Simulation summary

Ti5Ru3 [P4/mmm]
functional: r²SCAN
shear modulus of elasticity: 96 GPa
Young's modulus E: 247 GPa

Nd2Pt4Al3 [Cmce]
functional: r²SCAN
plasma energy ħω_p (r2SCAN): 2.86 eV
r2SCAN resistivity of a square wire of width 8 nm at room temperature: 86.6 μΩ cm
phonon-limited resistivity at 77 K from the Ziman formula (r2SCAN): 16.14 μΩ cm
τ_Drude (300 K, r2SCAN): 7.4 fs
r2SCAN phonon-limited TCR at room temperature: 0.351 % per K
maximum-to-minimum directional resistivity ratio: 1.33

double perovskite Ca₂FeWO₆
functional: Meep, on r²SCAN+U with the gap of HSE06
wire-grid polarizer extinction ratio at 365 nm: 0.8 dB
transmission of the wire grid at 365 nm: 95 %

CsCl-type LaIn [Pm3̄m, no. 221]
functional: r²SCAN
formation enthalpy: -0.64 eV per atom

Fe₇Ge [I4/mmm, no. 139]
functional: r²SCAN
V/N: 12.1 Å³ per atom

CaDy₂S₄ [I4̄2d, no. 122]
functional: HSE06
remark: 4f moments left out
net magnetic moment μ: 0.00 μ_B/atom

Ba3ZnTiWO9 [P63mc]
functional: r²SCANh
calculated minimum direct band gap: 4.24 eV
calculated SOC-corrected band gap: 4.15 eV
calculated density: 6.87 g/cc
E_hull (compound itself excluded from the hull): 8 meV per atom

Sr₂Sn₃O₈ [P6₃mc, no. 186]
functional: HSE06
phonon thermal conductivity along a at room temperature from the BTE with HSE06 force constants: 5.95 W m-1 K-1
HSE06 phonon thermal conductivity in the b direction at room temperature from Boltzmann transport theory: 5.95 W m-1 K-1
κL,c (300 K, BTE, HSE06): 4.32 W m-1 K-1
Λ at κ_cum/κL = 0.5 (HSE06 phonon BTE, 300 K): 45.8 nm
orientation-averaged phonon thermal conductivity at room temperature excluding phonon-isotope scattering (BTE with the HSE06 hybrid functional): 5.44 W m-1 K-1
four-phonon scattering fraction for heat-carrying phonons at room temperature (BTE, HSE06): 2.9 %

SnSiO₃ [P2/c, no. 13]
functional: HSE06
calculated Eg: 3.39 eV

SrZn₂O₃ [Cmc2₁, no. 36], bands: hse06, direction: fastest, kelvin: 300, field: 100, length: 50
functional: ensemble Monte Carlo (on r²SCAN's valleys corrected by HSE06)
electron peak velocity v_peak: 2.17 10⁷ cm/s
electric field to reach 90% of the maximum electron drift velocity: 310 kV/cm
field Ep at the maximum of the electron velocity-field characteristic: 390 kV/cm
relative decrease in electron velocity between the peak-velocity field and twice that field: 31 %
electron drift velocity at 100 kV/cm: 0.98 10⁷ cm/s
average carrier energy for electrons under a 100 kV/cm applied field: 0.053 eV

(010)-oriented Y₂SbSe surface [Pmmn, no. 59]
functional: r²SCAN
E_vac − EF: 3.13 eV

CaCuIn2 [Cmcm]
functional: r²SCAN
calculated density: 6.26 g/cc
E_hull (compound itself excluded from the hull): 39 meV per atom
energy of cohesion: 3.10 eV per atom
total DOS at the Fermi energy: 0.28 per eV per atom

TlGaTe₂ [I4/mcm, no. 140]
functional: a photodiode's simulation (drift-diffusion, with HSE06's gap and AMSET on r²SCAN's bands)
photodiode 3 dB bandwidth: 3.35 GHz
η × f_3dB: 3.35 GHz
photocurrent density at saturation: 465.5 A/cm²

BaSiN₂ [Cmce, no. 64]
functional: HSE06
calculated Eg: 4.14 eV
expt.: optical gap = 4.1 eV (roughly, at an unstated temperature)

ordered ZnTe₀.₂₅S₀.₇₅ [Pmn2₁, no. 31]
functional: r²SCAN+rVV10
formation enthalpy: -0.83 eV per atom

Ca₂Rh₃Au [R3̄m, no. 166]
functional: r²SCAN
V/N: 18.4 Å³ per atom